According to DFT (LDA), alpha-sodium vanadium trioxide has a formation energy of -2.52 eV per atom. Measurements on it find a formation enthalpy of -1148 kJ/mol, or -2.379 eV/atom (298 K, Barin's thermochemical tables).
At the rVV10 level, orthorhombic germanium(II) selenide shows a formation energy of -0.26 eV per atom. In the lab, it shows a formation enthalpy of -0.261 eV/atom (298.15 K, fluorine combustion calorimetry).
According to HSEsol, CsCl-type LuPd (Pm-3m) has a formation energy of -1.02 eV per atom.
At the rVV10 level, tetragonal caesium superoxide (I4/mmm) shows a formation energy of -1.04 eV per atom. Experimentally, it has a formation enthalpy of -0.99478 eV/atom.
At the DFT-r2SCAN level, OsO4 (C2/c) shows a formation energy of -1.01 eV per atom. In experiments on it, the formation enthalpy is -394.1 kJ/mol, or -0.8169 eV/atom (yellow, 298 K).
According to DFT-HSE06, lorándite TlAsS<sub>2</sub> has a formation energy of -0.29 eV per atom.
According to rVV10, triclinic ruthenium tetraphosphide has a formation energy of -0.42 eV per atom.
According to SCAN, orthorhombic chromium dichloride (Pnnm) has a formation energy of -1.39 eV per atom. Experimentally, it has a formation enthalpy of -94.5 kcal/mol (orthorhombic, 298 K).
At the DFT-r2SCAN level, hexagonal Ti<sub>3</sub>GeC<sub>2</sub> (P6<sub>3</sub>/mmc) shows a formation energy of -0.95 eV per atom.
At the revPBE level, Heusler Pd2HfAl (Fm-3m) shows a formation energy of -0.80 eV per atom.
According to RPBE, Ba8Sn4S15 (Pca21) has a formation energy of -1.43 eV per atom.
At the optB88-vdW level, trigonal caesium antimony iodide (P-3m1) shows a formation energy of -0.95 eV per atom.